Simulation summary

NbW2AlC2 [P63/mmc] by r²SCAN (remark: doubtful: the average over energy may be far from the value at the Fermi level itself, and can even change the other way) → density of states within about 0.4 eV of the Fermi level 0.506 states/eV per atom
Hf4NbMoN6 [Amm2] by r²SCAN → lattice constant a 5.506 Å, lattice constant b 9.209 Å, lattice constant c 5.294 Å, density 12.21 g/cm³, mean distance to the nearest neighbour 2.221 Å
RuNi2Pt2Pd [P4/mmm], -2% biaxial strain in the (001) plane by r²SCAN → density of states within about 0.2 eV of the Fermi level 1.244 states/eV per atom, spin polarisation near the Fermi level -44.70 %, largest spin moment on one atom 0.834 μB
BaMnOsO6 [P312], -4.5% biaxial strain in the (0001) plane by HSE06 (remark: doubtful) → net moment 0.11 μB/atom
VFeIrNi [Pmmm], -1% biaxial strain in the (001) plane by PBEsol+DMFT → largest lasting moment of a d shell in the paramagnet 0.856 μB, largest instantaneous moment of a d shell 1.977 μB, mass enhancement of the quasiparticles 1.841
ordered PbS0.2Se0.8 [C2/m], -1% biaxial strain in the (001) plane by HSE06 → volume 28.4 Å³/atom
SnFe3 [Pm-3m] by HSE06 (remark: doubtful) → volume 14.5 Å³/atom; vs experimental value: SnFe3 (P63/mmc): volume 13.98 Å³/atom (diffraction)
MgTi3Ru4 [R-3m], -1% biaxial strain in the (0001) plane by r²SCAN → volume 14.3 Å³/atom
FeCoPtPd [Pmmm], on the lattice of FeCoPtNi by rMS-RPBEl → net moment 1.37 μB/atom
silicon diselenide [Ibam], at 6 GPa by LAK → median energy of the optical transitions 6.575 eV
ordered TiTa0.5Nb0.5CoAl5 [I4/mmm] by MACE-MPA-0 (machine-learned potential) → energy of formation -0.28 eV/atom
ordered Hf0.75Zr0.25O2 [P-4m2], -1% biaxial strain in the (110) plane by PBEsol → strain normal to the (110) plane 0.405 %
Li2HgSiSSe3 [Cm] by MACE-MPA-0 (machine-learned potential) → bulk modulus 32 GPa
15R-zinc sulfide [R3m], +0.75% uniaxial strain along [0001] by r²SCAN → volume 19.6 Å³/atom; vs experimental value: unstrained ZnS (15-layer polytype, R3m): volume 19.85 Å³/atom (diffraction)
ZrNiGe4 [P4/mmm] by OFR2 (remark: doubtful: it includes the strain energy of another functional's geometry) → energy of formation -0.25 eV/atom
Hf4BO3 [Pm-3m], on the lattice of Hf4BN3 by SevenNet-0 (machine-learned potential) → bulk modulus 268 GPa
MgAl [C2/m] by MS0 (remark: doubtful) → mean Fermi velocity 10.59 10⁵ m/s
AuSnSb [P213] by HSE06 → theoretical band gap 0.00 eV
Pd4Ag3Al [I4/mmm] by r²SCAN → density of states within about 0.2 eV of the Fermi level 0.222 states/eV per atom
vanadyl phosphate [P42/mbc], +2% uniaxial strain along [001] by HSE06 → theoretical smallest direct gap 3.385 eV, hole mass (harmonic mean over directions) 4.882 m_e
Cd4Hg3S6Se [R3m] by r²SCAN → volume 26.2 Å³/atom
BiIn2YTe6 [Cm] by r²SCAN+D3(BJ) → energy of formation -0.64 eV/atom
Zr2TiMoS8 [P-3m1] by PBEsol+DMFT → largest lasting moment of a d shell in the paramagnet 0.378 μB, largest instantaneous moment of a d shell 1.893 μB, mass enhancement of the quasiparticles 1.352
tellurium dioxide [Ima2], +4.5% shear strain between [001] and [100] by HSE06 → theoretical smallest direct gap 4.036 eV; vs experimental value: unstrained TeO2 (alpha-TeO2 (paratellurite), P41212): smallest direct gap 3.79 eV (powder, diffuse reflectance spectroscopy)